Computed values

Task: estimate the r2SCAN+rVV10 result for Ti4IrNi3 [R-3m] (+1.6% biaxial strain in the (0001) plane).
Answer: average volume per atom 13.8 Å³ per atom

Q: What does r²SCAN give for Ag2HgSnS2Se2 [Fmm2]?
A: The average volume per atom is 26.4 Å³ per atom.

Q: What does HSE give for ScTa2Ga4 [I4/mmm] ((001) biaxial strain, ε = +0.75%)?
A: The average volume per atom is 17.4 Å³ per atom.

Task: estimate the HSE result for Mo4Ir [I4/m].
Answer: average volume per atom 15.2 Å³ per atom

Task: estimate the r²SCAN result for Mg4Pd6SnPb [C2/m].
Answer: average volume per atom 16.7 Å³ per atom

Task: estimate the r²SCAN result for Ta5Al2C3 [R-3m].
Answer: average volume per atom 13.7 Å³ per atom

As measured, Sc2Si2O7 (C2/m) at ambient pressure has a volume of 11.47 Å³/atom (diffraction).
Task: estimate the GGA-PBEsol result for thortveitite (Sc2Si2O7) (5 GPa).
Answer: average volume per atom 11.2 Å³ per atom

Task: estimate the r²SCAN result for HfNb3Co8Ru4 [Pm-3m] (remark: doubtful).
Answer: average volume per atom 13.8 Å³ per atom

Q: What does r²SCAN give for Zr5In2Cd [I4/mmm]?
A: The average volume per atom is 22.1 Å³ per atom.

Q: What does r²SCAN give for CuWO3F2 [P21/m] (at 8 GPa)?
A: The average volume per atom is 11.8 Å³ per atom.

When C4H5BrN2O (P-1) is measured, the volume is 11.53 Å³/atom (293 K, diffraction).
Q: What does rVV10 give for C4H5BrN2O [P-1]?
A: The average volume per atom is 10.8 Å³ per atom.

Q: What does rVV10 give for C2CuN2Se2 [C2/m] (2 GPa)?
A: The average volume per atom is 16.9 Å³ per atom.

When S (Fddd) at ambient pressure is measured, the volume is 25.78 Å³/atom (diffraction).
Task: estimate the PET-MAD-S 1.6+D3(BJ) (machine-learned potential) result for S [P-1] (1 GPa).
Answer: average volume per atom 24.2 Å³ per atom

Q: What does DFT-LDA give for C2H4FNS [P-1]?
A: The average volume per atom is 9.9 Å³ per atom.

Q: What does mBEEF give for NbCo2Al3 [P4/mmm]?
A: The average volume per atom is 12.8 Å³ per atom.

Task: estimate the SG4 result for Nb2Co [I4/mcm].
Answer: average volume per atom 15.1 Å³ per atom

Q: What does BEEF-vdW give for Hf2SSeTe2 [Pmm2] (2 GPa)?
A: The average volume per atom is 27.9 Å³ per atom.

Q: What does MACE-MPA-0 (machine-learned potential) give for BaCa2CuSnSiO8 [P3]?
A: The average volume per atom is 14.0 Å³ per atom.

Task: estimate the r²SCAN result for Pb7Se3Te4 [R-3m] (R-3m order with 14% unlike pairs).
Answer: average volume per atom 32.5 Å³ per atom

Task: estimate the PET-OMat-S (machine-learned potential) result for Sc4S3 [Cmmm] (-1.5% biaxial strain in the (001) plane).
Answer: average volume per atom 18.9 Å³ per atom

Task: estimate the GGA-PBEsol result for CaLi4As2 [R-3m].
Answer: average volume per atom 17.5 Å³ per atom

Q: What does r2SCAN+SOC give for ScCuGa2 [Cmcm]?
A: The average volume per atom is 15.9 Å³ per atom.

Task: estimate the r²SCAN result for ReMo3O12 [Im-3m].
Answer: average volume per atom 13.6 Å³ per atom

Q: What does HSE give for Al5Sc3 [Cmmm]?
A: The average volume per atom is 18.5 Å³ per atom.